First-principles data

KY2BiS6 [#8] was studied in HSE06+D3, where its calculated band gap equals 2.74 eV.
double perovskite Cs2BiInCl6 was studied in HSEsol, where its calculated band gap equals 1.54 eV.
Within r2SCAN, K2Se2S [#36] is found to have a calculated band gap of 1.14 eV.
Within r²SCAN+rVV10, Cs2CaScI6 [#44] is found to have a calculated band gap of 0.59 eV.
Within HSE06, NaSrBiF6 [#143] is found to have a calculated band gap of 6.59 eV.
Within HSE06, Rb2PtAs2 [#63] is found to have a calculated band gap of 1.63 eV.
Within DD-r²SCANH, sodium thiophosphate [#217] is found to have a calculated band gap of 4.49 eV. Measurements on Na3PS4 (P-421c) find a band gap of 4.05 eV (powder, UV-vis diffuse reflectance).
Within r2SCAN, Na4FeBi4As [#139] is found to have a calculated band gap of 0.00 eV.